First-principles data

According to hybrid DFT (HSE06), Al$_2$Ru (I4/mmm, #139) (-0.5% uniaxial strain along [001]) has a mean atomic volume of 13.6 Å³ per atom.
According to DFT (PBEsol), WCoPt2 (I4/mmm) (spins alternating (110) planes) has a magnetic moment of 0.00 μB per atom.
According to DFT-LDA, CHN$_5$O$_3$ (Cc, #9) (remark: doubtful) has a hole effective mass (harmonic mean over directions) of 3.445 m_e.
At the MACE-MPA-0 (machine-learned potential) level, Nb$_2$V$_2$TaSi$_{10}$ (I4/mmm, #139) shows a mean atomic volume of 13.8 Å³ per atom.
According to PET-MAD-S 1.6 (machine-learned potential), ZrSi$_3$C$_2$Ge$_2$ (P$\bar{4}$m2, #115) has a mean atomic volume of 15.1 Å³ per atom.
According to SevenNet-l3i5 (machine-learned potential), GaBP$_2$ (P3m1, #156) has a mean atomic volume of 15.6 Å³ per atom.
At the DFT-LDA level, chromium disulfide (I$\bar{4}$2d, #122) (remark: doubtful: it includes the strain energy of another functional's geometry) shows an E − E_1T of 277.0 meV per atom.
According to SCAN, MnCdS$_2$ (Cm, #8) has a CBM effective mass of 0.26 m_e.
At the DFT (PBEsol) level, Fe$_2$WV$_3$ (P4/mmm, #123) (on the lattice of Ta3WFe2) (remark: doubtful) shows a mean nearest-neighbour (NN) spacing of 2.679 Å and an avg. NN distance at the V site (14 neighbors) of 2.863 Å.
At the SevenNet-0 (machine-learned potential) level, YLaCN$_2$O$_2$ (P3m1, #156) shows a bulk modulus B of 109 GPa.
According to DFT (r2SCAN), Ni$_3$CoPd$_2$Ir$_2$Si$_4$ (Fmm2, #42) (C2 order) has a mean atomic volume of 12.3 Å³ per atom.
Measurements on CdSe0.8Te0.2 (alloy, P63mc) find a band gap of 1.56 eV (film, optical absorption). At the DFT (r2SCAN) level, Cd5Se4Te (R3m) shows a calculated direct band gap of 0.455 eV.
At the TM level, CuAu$_3$ (Pm$\bar{3}$m, #221) shows a ⟨v$_F$⟩ of 8.476 10⁵ m/s.
According to hybrid DFT (HSE06), Mg5Mn2Se3Te4 (R3m) has a calculated band gap of 1.72 eV.
As measured, unstrained SiO2 (P42/mnm) has an optical gap of 8.75 eV (single crystal, 290 K, optical absorption threshold). According to HSEsol, orthorhombic tridymite (SiO2) (C2221) (+1% uniaxial strain along [100]) has a calculated direct band gap of 7.351 eV.
At the hybrid DFT (HSE06) level, Cd$_2$CaCs$_2$S$_4$ (C2/m, #12) shows a CBM effective mass of 0.29 m_e.
According to DFT (PBEsol), Li$_7$Rh (Fm$\bar{3}$m, #225) (+2.25% shear strain between [001] and [110]) has a density of states within about 0.2 eV of the Fermi energy of 0.399 states/eV per atom, an E$_{strain}$ of 0.563 meV per atom and a shearing stress of 0.487 GPa.
According to r2SCAN+rVV10, ordered TiAuAl$_{0.5}$In$_{0.5}$ (P$\bar{4}$m2, #115) has a mean atomic volume of 19.5 Å³ per atom.
At the mBJ level, AgAuSnO2 (C2/c) shows a CBM effective mass of 0.50 m_e.
According to DFT (r2SCAN), Li$_2$Au$_2$La (I4/mmm, #139) has an a of 4.013 Å, a c-axis length of 13.15 Å, a ρ$_{calc}$ of 8.576 g/cm^3, a mean nearest-neighbour (NN) spacing of 2.810 Å, a shortest Li–neighbor distance in the first coordination shell of 2.715 Å and a maximum distance from Li to its first-shell neighbors of 2.838 Å.
According to DFT (PBEsol), CsCaP (P4/nmm) has a mean atomic volume of 33.6 Å³ per atom.
At the DFT (PBEsol) level, Zn$_2$CuCdO$_4$ (P2/m, #10) (at 4 GPa) shows a calculated band gap of 0.00 eV.
At the HSE06+SOC level, Ga$_2$Co$_2$Se$_5$ (P$\bar{3}$m1, #164) shows a magnetic moment of 0.22 μB per atom.
At the DFT (r2SCAN) level, ordered BaCuP$_{0.5}$As$_{0.5}$ (P$\bar{6}$m2, #187) shows a power reflection coefficient at 589 nm of 40.94 %, a refractive index at 589 nm of 3.703, an imaginary refractive index (589 nm) of 1.720 and an imaginary refractive index (193 nm) of 1.791.
According to PBEsol+DMFT, B2 MnNi (Pm$\bar{3}$m, #221) (+1% biaxial strain in the (001) plane) has a max. long-lived d moment (PM state) of 3.530 μB and a largest instantaneous d-shell magnetic moment of 3.682 μB.
According to PET-OMat-S (machine-learned potential), SnHf$_2$O (Fdd2, #43) (at 2 GPa) has a mean atomic volume of 18.0 Å³ per atom.
At the DFT (PBEsol) level, CrGe$_2$ (P6$_2$22, #180) (remark: doubtful: the gap is so narrow that the bands may be inverted) shows a CBM effective mass of 0.98 m_e.
According to DFT (PBEsol), thortveitite-type manganese pyroarsenate (spins alternating (100) planes) has a largest single-site spin moment (m$_{max}$) of 4.320 μB and an energy difference ΔE with respect to the ferromagnetically initialised state of -28.85 meV per Mn atom.
At the DFT (PBEsol) level, AgPt$_6$Fe (I4/mmm, #139) shows a magnetic moment of 0.00 μB per atom.
According to DFT (r2SCAN), ordered Nb$_{0.75}$Ta$_{0.25}$Ru (P4/mmm, #123) has a bulk modulus B of 242 GPa.
At the MGGAC level, MnNb$_3$ (P4/nmm, #129) (remark: not the ground state) shows a density of states within about 0.2 eV of the Fermi energy of 1.183 states/eV per atom, a spin polarisation in the vicinity of the Fermi level of -9.65 % and a largest single-site spin moment (m$_{max}$) of 3.662 μB.
At the HSE06+BSE level, C$_2$H$_5$N$_3$O$_3$ (Cc, #9) (at 4 GPa) shows a binding energy E$_b$ of the lowest-energy direct exciton of 1.973 eV and an excitation energy of the lowest-lying bright excitonic state of 3.689 eV.